{"compound": "ordered Zr₀.₅Ti₀.₅SeS", "space_group": "Cmmm", "method": "GGA-PBEsol", "density ρ [g/cc]": 4.505, "average distance from each atom to its closest neighbor [Å]": 2.484, "unit cell dimension a [Å]": 8.386, "unit-cell edge length b [Å]": 8.999, "lattice parameter c [Å]": 3.528, "average distance from S to its 3 nearest neighbors [Å]": 2.451}
{"compound": "B₂C₂Lu", "space_group": "P4/mbm", "experiment": "a = 5.321, c = 3.447 Å (diffraction)", "method": "r²SCAN", "density ρ [g/cc]": 7.562, "average distance from each atom to its closest neighbor [Å]": 1.734, "unit cell dimension a [Å]": 5.302, "lattice parameter c [Å]": 3.446, "average distance from Lu to its 16 nearest neighbors [Å]": 2.658}
{"compound": "ordered Cs₀.₅Rb₀.₅Cl₀.₅I₀.₅", "space_group": "Cmm2", "method": "GGA-PBEsol", "density ρ [g/cc]": 4.224, "average distance from each atom to its closest neighbor [Å]": 3.578, "average distance from I to its 14 nearest neighbors [Å]": 3.954}
{"compound": "ordered Sn₀.₅Si₀.₅HfO₄", "space_group": "P1̄", "method": "GGA-PBE", "density ρ [g/cc]": 7.681, "average distance from each atom to its closest neighbor [Å]": 1.921, "unit cell dimension a [Å]": 4.734, "unit-cell edge length b [Å]": 5.565, "lattice parameter c [Å]": 5.590, "average distance from Si to its 6 nearest neighbors [Å]": 1.846}
{"compound": "Al₅N₆Y", "space_group": "P2/m", "method": "GGA-PBEsol", "density ρ [g/cc]": 4.537, "average distance from each atom to its closest neighbor [Å]": 2.038, "unit cell dimension a [Å]": 5.172, "unit-cell edge length b [Å]": 2.983, "lattice parameter c [Å]": 7.305, "conventional unit cell angle β [deg]": 90.15}
{"compound": "zinc-blende GeC", "space_group": "F-43m", "method": "GGA-PBEsol", "density ρ [g/cc]": 5.909, "average distance from each atom to its closest neighbor [Å]": 1.977, "average distance from Ge to its 4 nearest neighbors [Å]": 1.977, "average distance from C to its 4 nearest neighbors [Å]": 1.977}
{"compound": "ordered NaTa₀.₇₅Nb₀.₂₅O₃", "space_group": "Im3̄m", "method": "LDA", "density ρ [g/cc]": 6.347, "average distance from each atom to its closest neighbor [Å]": 2.121, "unit cell dimension a [Å]": 7.836, "average distance from Ta to its 6 nearest neighbors [Å]": 1.959, "average distance from Nb to its 6 nearest neighbors [Å]": 1.958}
{"compound": "Sn6Ge3PbSi2", "space_group": "C2", "method": "GGA-PBE", "density ρ [g/cc]": 5.361, "average distance from each atom to its closest neighbor [Å]": 2.674, "unit cell dimension a [Å]": 13.99, "unit-cell edge length b [Å]": 6.279, "lattice parameter c [Å]": 8.863, "conventional unit cell angle β [deg]": 108.3}
{"compound": "GeO₆Ti₂", "space_group": "C2", "method": "GGA-PBE", "density ρ [g/cc]": 2.704, "average distance from each atom to its closest neighbor [Å]": 1.782, "unit cell dimension a [Å]": 9.474, "unit-cell edge length b [Å]": 5.646, "lattice parameter c [Å]": 6.073, "conventional unit cell angle β [deg]": 91.57}
{"compound": "HfZr3N4", "space_group": "Pm-3m", "method": "GGA-PBE", "density ρ [g/cc]": 8.778, "average distance from each atom to its closest neighbor [Å]": 2.291, "unit cell dimension a [Å]": 4.581, "average distance from Zr to its 6 nearest neighbors [Å]": 2.291, "average distance from Hf to its 6 nearest neighbors [Å]": 2.291}
{"compound": "CdPb₂Se₅SnZn", "space_group": "Cm", "method": "GGA-PBE", "density ρ [g/cc]": 6.793, "average distance from each atom to its closest neighbor [Å]": 2.765, "unit cell dimension a [Å]": 13.92, "unit-cell edge length b [Å]": 4.103, "lattice parameter c [Å]": 10.51, "conventional unit cell angle β [deg]": 115.8}
{"compound": "Cd₂MgSSe₂", "space_group": "P2₁", "method": "r²SCAN", "density ρ [g/cc]": 4.543, "average distance from each atom to its closest neighbor [Å]": 2.520, "unit cell dimension a [Å]": 7.318, "unit-cell edge length b [Å]": 6.897, "lattice parameter c [Å]": 7.334, "conventional unit cell angle β [deg]": 119.9}
{"compound": "K₃NbO₉SbTa", "space_group": "Amm2", "method": "GGA-PBEsol", "density ρ [g/cc]": 5.758, "average distance from each atom to its closest neighbor [Å]": 2.149, "unit cell dimension a [Å]": 3.990, "unit-cell edge length b [Å]": 5.627, "lattice parameter c [Å]": 16.88, "average distance from Nb to its 6 nearest neighbors [Å]": 1.989}
{"compound": "AlCdGaSe₄", "space_group": "I4̄", "method": "r²SCAN", "density ρ [g/cc]": 4.780, "average distance from each atom to its closest neighbor [Å]": 2.442, "unit cell dimension a [Å]": 5.821, "lattice parameter c [Å]": 10.76, "average distance from Ga to its 4 nearest neighbors [Å]": 2.421, "average distance from Al to its 4 nearest neighbors [Å]": 2.402}
{"compound": "ordered Cd₀.₂₅Hg₀.₇₅Te", "space_group": "P4̄3m", "method": "GGA-PBE", "density ρ [g/cc]": 6.920, "average distance from each atom to its closest neighbor [Å]": 2.875, "unit cell dimension a [Å]": 6.648, "average distance from Cd to its 4 nearest neighbors [Å]": 2.872, "average distance from Hg to its 4 nearest neighbors [Å]": 2.881}
{"compound": "ordered Na₀.₅Li₀.₅ScF₄", "space_group": "P2/m", "method": "GGA-PBE", "density ρ [g/cc]": 3.102, "average distance from each atom to its closest neighbor [Å]": 2.124, "unit cell dimension a [Å]": 6.413, "unit-cell edge length b [Å]": 3.760, "lattice parameter c [Å]": 6.456, "conventional unit cell angle β [deg]": 110.8}
{"compound": "Ga3InN4", "space_group": "Pmc21", "method": "GGA-PBE", "density ρ [g/cc]": 6.191, "average distance from each atom to its closest neighbor [Å]": 1.991, "unit cell dimension a [Å]": 3.296, "unit-cell edge length b [Å]": 11.50, "lattice parameter c [Å]": 5.381, "average distance from In to its 4 nearest neighbors [Å]": 2.158}
{"compound": "Sc2GaAlO6", "space_group": "R3", "method": "GGA-PBE", "density ρ [g/cc]": 4.462, "average distance from each atom to its closest neighbor [Å]": 1.952, "average distance from Sc to its 6 nearest neighbors [Å]": 2.131}
{"compound": "ordered InSb₀.₅As₀.₂₅P₀.₂₅", "space_group": "P4̄2m", "method": "GGA-PBE", "density ρ [g/cc]": 5.279, "average distance from each atom to its closest neighbor [Å]": 2.690, "unit cell dimension a [Å]": 6.327, "lattice parameter c [Å]": 6.354, "average distance from As to its 4 nearest neighbors [Å]": 2.705, "average distance from Sb to its 4 nearest neighbors [Å]": 2.822}
{"compound": "Br₅ClRb₂Te", "space_group": "I4mm", "method": "LDA", "density ρ [g/cc]": 4.402, "average distance from each atom to its closest neighbor [Å]": 2.861, "unit cell dimension a [Å]": 7.346, "lattice parameter c [Å]": 10.25, "nearest-neighbor distance averaged over Cl atoms [Å]": 2.538, "nearest-neighbor distance averaged over Br atoms [Å]": 2.677}
{"compound": "CGeSi₂", "space_group": "P4̄m2", "method": "GGA-PBE", "density ρ [g/cc]": 3.827, "average distance from each atom to its closest neighbor [Å]": 2.078, "average distance from Ge to its 4 nearest neighbors [Å]": 2.330, "average distance from C to its 4 nearest neighbors [Å]": 1.994}
{"compound": "Al₂Ga₄N₃P₃", "space_group": "C222", "method": "r²SCAN", "density ρ [g/cc]": 4.287, "average distance from each atom to its closest neighbor [Å]": 2.051, "unit cell dimension a [Å]": 4.972, "unit-cell edge length b [Å]": 14.64, "lattice parameter c [Å]": 4.976, "average distance from N to its 4 nearest neighbors [Å]": 1.991}
{"compound": "GaAl2PSbAs", "space_group": "P1", "method": "r²SCAN", "density ρ [g/cc]": 4.067, "average distance from each atom to its closest neighbor [Å]": 2.435, "unit cell dimension a [Å]": 7.047, "unit-cell edge length b [Å]": 7.054, "lattice parameter c [Å]": 7.059, "average distance from As to its 4 nearest neighbors [Å]": 2.468}
{"compound": "ordered Ni₂Si₀.₅Ge₀.₅O₄", "space_group": "F4̄3m", "method": "GGA-PBEsol", "density ρ [g/cc]": 5.764, "average distance from each atom to its closest neighbor [Å]": 1.812, "unit cell dimension a [Å]": 8.113, "average distance from Ge to its 4 nearest neighbors [Å]": 1.791, "average distance from Si to its 4 nearest neighbors [Å]": 1.668}